columbite titanium(IV) oxide was studied in DFT (PBE), where its static dielectric constant equals 82.0. As measured, TiO2 (phase not stated) has a static permittivity of 90 (ceramic, 293 K).
Within SevenNet-l3i5 (machine-learned potential), CuAl2Se4 in Fd-3m is found to have a bulk modulus of 70 GPa.
Ba2TaZrO6 in P4/mmm was studied in MACE-MPA-0 (machine-learned potential), where its formation energy equals -3.18 eV per atom.
MoSTe in R3m, rhombohedral (-2.4% biaxial strain in the (0001) plane) was studied in r²SCAN+D3(BJ), where its lattice constant a equals 3.271 Å, its lattice constant c equals 19.95 Å, its density equals 6.890 g/cm³, its mean distance to the nearest neighbour equals 2.503 Å, its shortest distance from Mo to its first shell of neighbours equals 2.404 Å and its longest distance from Mo to its first shell of neighbours equals 2.699 Å.
Cd4HgSe2Te3 in Imm2, orthorhombic (+1% biaxial strain in the (100) plane) was studied in HSE06+D3(BJ), where its computed smallest direct gap equals 0.903 eV.
Ni4SiGe3 in Cm, monoclinic was studied in DFT (PBEsol), where its lattice constant a equals 11.56 Å, its lattice constant b equals 3.718 Å, its lattice constant c equals 4.872 Å, its density equals 7.770 g/cm³, its mean distance to the nearest neighbour equals 2.374 Å and its β of the conventional cell equals 101.0 °.
Within DFT-LDA, D019 Zr3Al is found to have a computed band gap of 0.00 eV. As measured, Zr3Al (Pm-3m) has a band gap of 0 eV (a metal, no gap).
rocksalt indium monoantimonide (+1% biaxial strain in the (001) plane) was studied in r2SCAN meta-GGA (remark: without LO-TO splitting), where its highest zone-center phonon equals 109 cm⁻¹. In the lab, unstrained InSb (zinc blende, F-43m) shows a highest zone-centre phonon of 180 cm⁻¹ (Raman spectroscopy).